First-principles data

[r2SCAN+D4] ILi in Fm-3m: cell volume per atom = 27 A^3/atom [observed: volume 27.00 Å³/atom (diffraction)]
[r2SCAN+rVV10] galenobismutite (Bi2PbS4): cell volume per atom = 25 A^3/atom [observed: volume 25.19 Å³/atom (diffraction)]
[DFT-PBE] FeGdO3 perovskite: cell volume per atom = 12 A^3/atom [observed: volume 11.50 Å³/atom (diffraction)]
[DFT-PBE] AuSnTi in F-43m: cell volume per atom = 22 A^3/atom
[DFT (r2SCAN)] NNbSe in Pmmn: cell volume per atom = 19 A^3/atom
[r2SCAN+U] spinel MgO4Rh2 in Fd-3m: cell volume per atom = 11 A^3/atom [observed: volume 11.08 Å³/atom (diffraction)]
[DFT (r2SCAN)] As2BeKPt4 in P4/mmm: cell volume per atom = 19 A^3/atom
[DFT-PBE] As2BaCo2O8 in P-1: cell volume per atom = 14 A^3/atom [observed: As2BaCo2O8 (R-3): volume 13.08 Å³/atom (293 K, diffraction)]
[DFT (r2SCAN)] Au2Ge2Tm in I4/mmm: cell volume per atom = 19 A^3/atom
[rev-vdW-DF2] ordered AuI0.5Br0.5 in R3: cell volume per atom = 32 A^3/atom
[DFT (r2SCAN)] Hf2S2Ti3 in C2/m: cell volume per atom = 16 A^3/atom
[r2SCAN+rVV10] PPdSc in F-43m: cell volume per atom = 18 A^3/atom
[DFT (r2SCAN)] HMg2Ni2 in P4/mmm: cell volume per atom = 12 A^3/atom
[DFT-PBE] BNb4Si2Ta in Fmmm: cell volume per atom = 15 A^3/atom
[DFT (r2SCAN)] CrIn6O12 in R-3: cell volume per atom = 12 A^3/atom
[r2SCAN+U] Ag5Cl12Ni in P-1: cell volume per atom = 24 A^3/atom
[r2SCAN+U+rVV10] KVCl3 in Pnma: cell volume per atom = 24 A^3/atom
[DFT (r2SCAN)] I2KTl in Cm: cell volume per atom = 48 A^3/atom
[DFT-PBE] As2EuV2 in I4/mmm: cell volume per atom = 19 A^3/atom
[r2SCAN+U+rVV10] Cl10Mn7S2 in P2/m: cell volume per atom = 22 A^3/atom
[DFT (r2SCAN)] I2Mn in P-3m1: cell volume per atom = 36 A^3/atom
[r2SCAN+D4] C5H10PN in P1: cell volume per atom = 10 A^3/atom
[DFT (r2SCAN)] CsCl-type RhZr: cell volume per atom = 18 A^3/atom [observed: volume 17.89 Å³/atom (diffraction)]
[r2SCAN+rVV10] Li3B2Cl9 in P-1: cell volume per atom = 21 A^3/atom